How well do first-principles methods describe BiMnS2Cl (Pnma)?

Volume
- expt.: 22.68 Å³/atom (diffraction)
- calculated, r²SCAN: 22.63 Å³/atom